DFT results

crystal	space group	system	measured	functional	remark	result
triclinic KNaS₂O₇	P1̄	-	-	DFT-r2SCAN	-	total magnetic moment per atom 0.0 Bohr magnetons per atom
orthorhombic Zr₂BeSi (001)	Amm2	-	-	DFT-r2SCAN	-	surface energy 1.7 J/m²
IrO2	P42/mnm	(310) surface	-	r²SCAN+rVV10	-	surface energy 2.6 J/m²
tetragonal LaHfPt	I4/mmm	-	-	DFT-r2SCAN	-	bulk modulus B 96 GPa
ZrNb2C	Cmmm	(021) surface	-	r²SCAN+rVV10	-	surface energy 2.6 J/m²
monoclinic Cd₂PCl₂	P2₁/c	-	-	derived from a search for surface states (r²SCAN+rVV10)	may differ on a face or cut of like energy	semilocal Eg(surface)/Eg(bulk) 86 %
monoclinic CdAu₂GeTeSe₃ (001)	Cm	-	-	r²SCAN+rVV10	-	surface energy 0.3 J/m²
monoclinic Sr₇CuTi₆Ir₂O₂₄	Cm	-	-	DFT-r2SCAN	-	bulk modulus B 170 GPa
NiAs-type NiTe (112̄0)	P6₃/mmc	-	-	DFT-r2SCAN	on (11−20), next to Ni	CO₂ dissociation barrier starting from the gas-phase molecule at the r2SCAN level 1.925 eV; DFT-r2SCAN reaction barrier for CO₂ dissociation from the adsorbed molecular precursor 2.00 eV; transition-state energy ETS for dissociative adsorption of CO₂ (r²SCAN) 1.92 eV; dissociative chemisorption energy of CO₂ with fragments on neighbouring sites at the r²SCAN level 1.28 eV
orthorhombic PbLaCuS₃	Pnma	-	PbLaCuS3 (orthorhombic): band gap = 1.5 eV (single crystal, approximate value)	r²SCAN+rVV10	-	calculated VBM–CBM gap 1.7 eV
cubic Mg₄Al₆O₁₂S	I4̄3m	-	-	DFT-HSE06	-	calculated VBM–CBM gap 5.5 eV
HgAsO3	P-31m	(10-12) surface	-	DFT-r2SCAN	-	surface energy 0.5 J/m²
tetragonal Bi₇FeGa₁₆S₃₂	I4	-	-	DFT-r2SCAN	-	total magnetic moment per atom 0.1 Bohr magnetons per atom
hexagonal GaTe	-	-	GaTe (C2/m): volume = 29.94 Å³/atom (diffraction)	HSE06+D3	-	V/N 29 A^3/atom
ErAuAl4Si2	R-3m	-	-	DFT-r2SCAN	-	net transport spin polarization along the majority-spin direction 0.00 %; ωp,min over all directions 2.15 eV; maximum plasma frequency over all directions 5.08 eV; ρλ product 22.9 10⁻¹⁶ Ω m²; best-axis resistivity scaling figure of merit ρ0 × λ 16.6 10⁻¹⁶ Ω m²; resistivity × electron MFP, worst axis 94.9 10⁻¹⁶ Ω m²
monoclinic InV₂O₆ (101̄)	C2/m	-	-	DFT-r2SCAN	-	surface energy 0.7 J/m²